{"formula": "D022 TiAl3", "case": "uniaxially strained by +1.6% along [001], zero transverse strain", "xc": "DFT (LDA)", "remark": "without LO-TO splitting", "top zone-centre optical mode [cm^-1]": 357}
{"formula": "3C-SiC", "sg": "F-43m", "case": "+1% uniaxial strain along [110]", "xc": "GFN1-xTB (tight binding)", "harmonic mean of the directional hole effective masses [m0]": 0.724, "strain energy per atom [meV/atom]": 1.222, "σ (uniaxial, tension positive) [GPa]": 3.466, "lab value": "unstrained SiC (3C, F-43m): hole mass 0.45 m_e"}
{"formula": "TaRuCo2", "sg": "#123", "xc": "DFT-PBE", "elastic modulus C13 [GPa]": 185.3, "elastic modulus C33 [GPa]": 371.1, "elastic modulus C44 [GPa]": 174.2, "Poisson's ratio from the Hill-averaged bulk and shear moduli": 0.284, "isotropic aggregate V_P [km/s]": 5.793, "aggregate shear-wave velocity V_S [km/s]": 3.181}
{"formula": "ZnO", "sg": "F-43m", "xc": "DFT-PBEsol", "cell volume per atom [Å3/atom]": 11.8, "lab value": "ZnO (P63mc): volume 11.90 Å³/atom (293 K, diffraction)"}
{"formula": "Pt2Si", "sg": "I4/mmm", "case": "at 6 GPa", "xc": "DFT-PBEsol", "N(E) within ~0.2 eV of E_F [states/eV per atom]": 0.249, "average Fermi velocity [10⁵ m/s]": 10.43, "Drude ħω_p (rms average over x, y and z) [eV]": 7.286, "basal-plane Drude plasma energy ħω_p [eV]": 6.095, "bare c-axis plasma frequency ω_p,c [eV]": 9.217, "ρ × λ (directional average) [10⁻¹⁶ Ω m²]": 10.72}
{"formula": "GaSb-I", "xc": "PET-OMAD-S (machine-learned potential)", "remark": "without LO-TO splitting", "top zone-centre optical mode [cm^-1]": 214, "lab value": "highest zone-centre phonon 225.6 cm⁻¹ (zinc blende, Raman scattering)"}
{"formula": "cubic BaF2", "sg": "#225", "case": "-1.5% [110] uniaxial strain", "xc": "DFT-PBEsol", "remark": "doubtful", "harmonic mean of the directional hole effective masses [m0]": 3.540}
{"formula": "AlBN2", "sg": "R3m", "case": "+3% biaxial strain in the (0001) plane", "xc": "DFT (LDA)", "conduction-band effective mass [m0]": 0.40}
{"formula": "ordered AlP0.75As0.25", "sg": "#115", "xc": "GFN1-xTB (tight binding)", "remark": "without LO-TO splitting", "top zone-centre optical mode [cm^-1]": 421}
{"formula": "Ba2NH", "sg": "#166", "case": "ε_biax = -1% in the (0001) plane", "xc": "DFT-PBEsol", "Voigt–Reuss–Hill shear modulus [GPa]": 21.64, "aggregate Young's modulus Y (VRH) [GPa]": 54.71, "elastic modulus C11 [GPa]": 77.83, "elastic modulus C12 [GPa]": 26.11, "elastic modulus C13 [GPa]": 21.07}
{"formula": "ordered In0.5Al0.5P", "sg": "#156", "case": "ε_biax = +1.6% in the (0001) plane", "xc": "HSE06@PBE", "calculated direct band gap [eV]": 2.221, "lab value": "In0.5Al0.5P (zincblende random alloy, F-43m): smallest direct gap 2.6 eV (film, low-temperature optical absorption)"}
{"formula": "GePdSi", "sg": "#129", "xc": "PW91", "calculated energy gap [eV]": 0.00}
{"formula": "AgAl", "sg": "#164", "xc": "DFT-PBEsol", "volumetric mass density [g/cm^3]": 6.861, "⟨d_NN⟩ [Å]": 2.729, "lattice parameter a [Å]": 2.918, "c [Å]": 8.850, "average distance from the Ag site to its 12 nearest neighbors [Å]": 2.867}
{"formula": "L12 ScAl3", "sg": "Pm-3m", "case": "at 10 GPa", "xc": "DFT-PBEsol", "N(E) within ~0.2 eV of E_F [states/eV per atom]": 0.281, "average Fermi velocity [10⁵ m/s]": 8.053, "Drude ħω_p (rms average over x, y and z) [eV]": 5.986, "ρ × λ (directional average) [10⁻¹⁶ Ω m²]": 12.46}
{"formula": "ordered Si0.5Ge0.5", "sg": "#187", "case": "ε_biax = -2.4% in the (10-10) plane", "xc": "DFT-r2SCAN", "cell volume per atom [Å3/atom]": 20.5}
{"formula": "Mg2TiSnO6", "sg": "R3", "xc": "PET-OMAD-S (machine-learned potential)", "aggregate shear-wave velocity V_S [km/s]": 4.021, "elastic-constant Debye temperature T_D [K]": 604.1}